{"compound": "stannite-type Cu2HgGeS4", "system": "-0.75% uniaxial strain along [110]", "method": "hybrid DFT (HSE06)", "volume [Å³/atom]": 20, "experimental value": "unstrained Cu2HgGeS4 (I-42m): volume 19.84 Å³/atom (diffraction)"}